Calculated properties

Formula, Symmetry, Case, Theory, Remark, Result, expt.
HgBr2, P3m1, on the lattice of CdBr2, r²SCAN+rVV10, -, mean nearest-neighbour (NN) spacing 2.812 angstrom; avg. NN distance at the Hg site (6 neighbors) 2.812 angstrom, -
SrMgZn, P4/nmm, -, DFT-r2SCAN, -, volume 28.1 A^3/atom, -
MgCd2ZnO4, Amm2, -, SG4, -, theoretical Eg (direct) 0.359 eV, -
NaLi3Sr2O4, Cm, -, SevenNet-0 (machine-learned potential), -, incompressibility 65 GPa, -
InGaAl2N4, I-4, "+3% biaxial strain in the (001) plane, other dimensions held", DFT-r2SCAN, -, mean nearest-neighbour (NN) spacing 1.970 angstrom; shortest N–X distance (X in the first shell) 1.923 angstrom; maximum distance from N to its first-shell neighbors 2.178 angstrom, -
C2H3AgClN, P21/m, at 6 GPa, HSE06+D3(BJ), -, min. optical phonon freq. at Γ (imag. as negative) 40.23 1/cm, -
CsGaBr3, C2/m, -, DFT-PBEsol, -, polycrystalline shear wave velocity 0.870 km s⁻¹; Debye temperature (elastic) 86.06 K, -
Li2InAlSeS3, P1, -1.6% biaxial strain in the (001) plane, M08-HX, -, theoretical Eg (direct) 5.974 eV, -
BaNiGe, Pnma, -, WC, doubtful: it includes the strain energy of another functional's geometry, formation enthalpy -0.45 eV atom⁻¹, -
RuIrNiAl3, P3m1, on the lattice of RuCoNiAl3, DFT-r2SCAN, -, "average DOS within approximately ±0.2 eV of the Fermi level 0.387 states/eV per atom; isotropically averaged Drude plasma energy 4.685 eV; free-carrier plasma energy in the ab plane 4.667 eV; ħω_p,c 4.721 eV; bulk resistivity × MFP, directional mean 14.48 10⁻¹⁶ Ω m²; (ρλ)_ab 14.14 10⁻¹⁶ Ω m²", -
Li2ZnSnTe4, I-42m, -, DFT-HSE06, doubtful, electron band mass 0.24 m₀, -
ZnMoN2, P6_3/mmc, -, WC, doubtful: the gap is so narrow that the bands may be inverted, electron band mass 0.51 m₀, -
Ca4CuAu3Ga2, Cm, -, DFT-r2SCAN, -, average distance between Cu and its 10 nearest neighbours 2.939 angstrom; average distance between Au and its 10 nearest neighbours 2.979 angstrom, -
GeBi2S2Te2, R3m, -, optB88-vdW, -, volume 30.0 A^3/atom, -
Mg2Si, Fm-3m, +1% uniaxial strain along [111], vdW-DF-C09, -, volume 21.7 A^3/atom, unstrained Mg2Si (Fm-3m): volume 21.34 Å³/atom (diffraction)
3C-AlN, -, +1% biaxial strain in the (001) plane, SCAN, -, "strain energy per atom 1.992 meV/atom; average in-plane normal stress (+ tensile, − compressive) 3.068 GPa", -